Simulation summary

PBEsol gives Ge3Bi4 in P-43m (at 2 GPa) an atomic volume of 30 A^3/atom.
PBEsol gives Ga3Al4P6As in R3m an atomic volume of 21 A^3/atom.
MACE-MPA-0 (machine-learned potential) gives CoNiAl2 in P4/mmm an atomic volume of 12 A^3/atom.
r2SCAN predicts that Zr4Ir2Co in R-3m (at 16 GPa) has an atomic volume of 18 A^3/atom.
As measured, GaSe (P63/mmc) at ambient pressure has a volume of 24.13 Å³/atom (diffraction). PET-OMAD-S+D3(BJ) (machine-learned potential) predicts that gamma-GaSe in R3m (at 3 GPa) has an atomic volume of 21 A^3/atom.
PBEsol predicts that Hf2CoCu3Al2 in P3m1 has an atomic volume of 15 A^3/atom.
PBEsol predicts that Ba2Bi2Se7 in Imma has an atomic volume of 31 A^3/atom.
HSE06 predicts that PbGa2Se2Te2 in Cccm has an atomic volume of 30 A^3/atom.
HSE06 predicts that CuIr7 in Fm-3m has an atomic volume of 14 A^3/atom.
PBEsol gives NbIrCu4 in F-43m an atomic volume of 12 A^3/atom.
rev-vdW-DF2 predicts that ordered Ga0.75Al0.25Te0.25Se0.75 in P3m1 (+1.5% biaxial strain in the (0001) plane) has an atomic volume of 27 A^3/atom.
r2SCAN+D3(BJ) predicts that W4Te7S in Pm (+0.75% biaxial strain in the (001) plane) has an atomic volume of 25 A^3/atom.